First-principles data

DFT-LDA run on GaAlN2 (Pmn21) finished: E_f = -1.30 eV/atom
DFT (PBEsol) run on NaMnO2 (P2/c), -2.4% biaxial strain in the (010) plane, other dimensions held finished: largest local spin magnetic moment μ_spin = 3.391 μB, elastic strain energy = 11.10 meV atom⁻¹, average in-plane normal stress (+ tensile, − compressive) = -6.933 GPa; vs lab value: unstrained NaMnO2 (C2/m): ordered moment 2.92 μB (for Mn, neutron powder diffraction)
DFT (PBEsol) run on CoMoSi₄ (R3̄m, rhombohedral) finished: E_f = -0.33 eV/atom
CHGNet 0.3.0 (machine-learned potential) run on ordered In₀.₇₅Ga₀.₂₅N (P3m1, trigonal), biaxial ε∥ = +3.6%, (101̄0) plane finished: mean atomic volume = 15.4 Å³/atom
DFT (PBE) run on scheelite WCaO₄, (001) in-plane biaxial strain of -3%, no out-of-plane cell relaxation finished: average in-plane normal stress (+ tensile, − compressive) = -6.934 GPa
DFT (PBEsol) run on VTaN₂ (Imm2, orthorhombic) (remark: doubtful: it includes the strain energy of another functional's geometry) finished: E_f = -1.30 eV/atom
PBE+D3(BJ) run on AlB₃N₂P₂ (Imm2, orthorhombic) finished: softest optical mode frequency at q = 0 (negative if unstable) = -38.21 cm⁻¹, ε∞ (isotropic average) = 7.534, directionally averaged long-wavelength refractive index = 2.745
revPBE+D3(BJ) run on zinc-blende GaAs (F4̄3m, cubic) finished: compression modulus = 71 GPa; vs lab value: bulk modulus 74.66 GPa (298 K, isothermal)
DFT (PBEsol) run on LiAgTe (Pnma, orthorhombic) (remark: doubtful) finished: mh* (harmonic average over directions) = 0.369 m₀
PBE+D3 run on ordered InTe₀.₂₅Se₀.₂₅S₀.₅ (P3m1, trigonal) finished: mean atomic volume = 29.9 Å³/atom
DFT-LDA run on ordered ZnSe₀.₇₅Te₀.₂₅ (Pmm2, orthorhombic) finished: calculated band gap = 0.91 eV
DFT (PBE) run on Ni₂PtFe₃ (C2/m, monoclinic) finished: lattice parameter a = 8.217 angstrom, lattice constant b = 3.642 angstrom, c-axis lattice parameter = 5.188 angstrom, mass per unit volume = 10.86 g/cm³, average nearest-neighbor distance ⟨dNN⟩ = 2.528 angstrom, cell angle beta (conventional cell) = 109.0 degrees
MACE-MPA-0 (machine-learned potential) run on HfSi₅N₈ (R3̄m, rhombohedral) finished: E_f = -0.92 eV/atom
BLYP run on C15b SnCu₄Mg (remark: doubtful) finished: near-Fermi-level density of states (DOS, window half-width ≈ 0.2 eV) = 0.142 states/eV per atom
LAK run on SrHfS3 (Pm-3m) finished: mh* (harmonic average over directions) = 0.648 m₀, G_Hill = 42.39 GPa, modulus of elasticity (Hill average) = 108.6 GPa, stiffness matrix element C11 = 162.2 GPa, stiffness matrix element C12 = 42.62 GPa
DFT (PBEsol) run on ordered HgS₀.₅Se₀.₅ (P1, triclinic) finished: lattice parameter a = 4.253 angstrom, lattice constant b = 7.372 angstrom, c-axis lattice parameter = 8.145 angstrom, mass per unit volume = 7.806 g/cm³, average nearest-neighbor distance ⟨dNN⟩ = 2.580 angstrom